- Co4Al3Si (cobalt aluminum silicide) (space group R3): PET-OMat-S (machine-learned potential) average volume per atom 11.7 Å³ per atom
- Ta-Sn compound TaSn2 (space group P6422): DFT-PBEsol average volume per atom 20.2 Å³ per atom [lab value: TaSn2 (Fddd): volume = 22.04 Å³/atom (diffraction)]
- Mn-Fe-Pt-Pd compound Mn4FePtPd4 (space group P4mm): MACE-MPA-0 (machine-learned potential) (remark: not the ground state; doubtful: it relaxed to a cell whose proportions differ from the given one's by over 8%) average volume per atom 14.9 Å³ per atom
- Ge2H6O2S (space group Cmcm), -1.5% uniaxial strain along [010]: r2SCAN+D3(BJ) average volume per atom 13.8 Å³ per atom
- In4GaAs4Bi (space group R3m): PET-OMAD-S (machine-learned potential) average volume per atom 28.9 Å³ per atom
- Mo (space group Fd-3m): DFT-r2SCAN average volume per atom 16.3 Å³ per atom [lab value: Mo (Im-3m): volume = 15.57 Å³/atom (diffraction)]
- C5H14ClN3 (space group P21/c), at 4 GPa: optB88-vdW average volume per atom 7.2 Å³ per atom [lab value: C5H14ClN3 (P21/c) at ambient pressure: volume = 8.91 Å³/atom (120 K, diffraction)]
- CsRbPdSi2 (space group P3m1): DFT (LDA) average volume per atom 39.4 Å³ per atom